WSnO₅ (space group Pmc2₁) was studied in DFT (r2SCAN), where its lattice constant a equals 3.437 Å, its lattice constant b equals 11.82 Å, its lattice constant c equals 5.436 Å, its density equals 5.752 g/cm³, its mean distance to the nearest neighbour equals 1.845 Å and its shortest distance from O to its first shell of neighbours equals 1.707 Å. Within DFT-PBEsol, LaPb3 (space group Pm-3m) is found to have a lattice constant a of 4.881 Å, a density of 10.86 g/cm³ and a mean distance to the nearest neighbour of 3.451 Å. In experiments on it, a = 4.89 Å (L1_2). Within r²SCAN+D3(BJ), ZnSn₅O₆ (space group P4mm) is found to have a lattice constant a of 3.819 Å, a lattice constant c of 14.10 Å, a density of 6.098 g/cm³ and a mean distance to the nearest neighbour of 2.161 Å. Ni₂CaSi₂ (space group I4/mmm) was studied in DFT-PBEsol, where its lattice constant a equals 3.948 Å, its lattice constant c equals 9.579 Å, its density equals 4.752 g/cm³ and its mean distance to the nearest neighbour equals 2.438 Å. As measured, Ni2CaSi2 (I4/mmm) has a = 3.987, c = 9.672 Å (diffraction). Within DFT (r2SCAN), Ru₆LuYC₄ (space group P6/mmm) is found to have a lattice constant a of 5.448 Å, a lattice constant c of 5.811 Å, a density of 10.21 g/cm³, a mean distance to the nearest neighbour of 2.265 Å, a shortest distance from Ru to its first shell of neighbours of 2.133 Å and a longest distance from Ru to its first shell of neighbours of 2.149 Å. TiSiC₂ (space group R3m) was studied in DFT-PBE, where its lattice constant a equals 3.192 Å, its lattice constant c equals 16.11 Å, its density equals 3.506 g/cm³ and its mean distance to the nearest neighbour equals 1.939 Å. Within DFT-PBE, Mo₂W₂TaC₅ (space group P3m1) is found to have a lattice constant a of 2.941 Å, a lattice constant c of 14.25 Å, a density of 12.46 g/cm³, a mean distance to the nearest neighbour of 2.201 Å, a shortest distance from C to its first shell of neighbours of 2.178 Å and a longest distance from C to its first shell of neighbours of 2.271 Å. ZrAl₂SrO₆ (space group Imm2) ((001) in-plane biaxial strain of +0.8%) was studied in DFT-PBE, where its lattice constant a equals 5.408 Å, its lattice constant b equals 7.578 Å, its lattice constant c equals 5.246 Å, its density equals 5.079 g/cm³, its mean distance to the nearest neighbour equals 1.980 Å and its shortest distance from Al to its first shell of neighbours equals 1.858 Å. NbZrHf₂O₈ (space group Pmm2) ((001) in-plane biaxial strain of -2%) was studied in DFT-PBE, where its lattice constant a equals 3.520 Å, its lattice constant b equals 3.520 Å, its lattice constant c equals 10.52 Å, its density equals 8.529 g/cm³, its mean distance to the nearest neighbour equals 2.040 Å and its shortest distance from O to its first shell of neighbours equals 2.021 Å. CaSn2ZnSe4 (space group P4mm) (at 2 GPa) was studied in rev-vdW-DF2, where its lattice constant a equals 5.069 Å, its lattice constant c equals 7.641 Å, its density equals 5.571 g/cm³, its mean distance to the nearest neighbour equals 2.731 Å, its shortest distance from Ca to its first shell of neighbours equals 2.963 Å and its longest distance from Ca to its first shell of neighbours equals 2.963 Å. Pr₂EuLi₄Si₄ (space group Immm) was studied in PBE+U, where its lattice constant a equals 4.420 Å, its lattice constant b equals 6.926 Å and its lattice constant c equals 14.86 Å. Within DFT-PBEsol, Al₄Bi₂O₉ (space group Pbam) ((001) in-plane biaxial strain of -0.75%) is found to have a lattice constant a of 7.634 Å, a lattice constant b of 8.090 Å, a lattice constant c of 5.732 Å, a density of 6.284 g/cm³, a mean distance to the nearest neighbour of 1.857 Å and a shortest distance from O to its first shell of neighbours of 1.743 Å. Experimentally, Al4Bi2O9 (Pbam) has a = 7.725, b = 8.116, c = 5.698 Å (300 K, diffraction, on the paper's own axes). Experimentally, unstrained Al4Bi2O9 (Pbam) has a density of 6220 kg/m³.